Computed values

CePtSi (P63/mmc) | r²SCAN+rVV10 | volume per atom: 20.3 Å³ per atom
bismuthinite (Bi2S3) (Pnma), at 2 GPa | PET-MAD-S 1.6+D3(BJ) (machine-learned potential) | volume per atom: 23.7 Å³ per atom; vs experimental value: Bi2S3 (Pnma) at ambient pressure: volume = 25.35 Å³/atom (diffraction)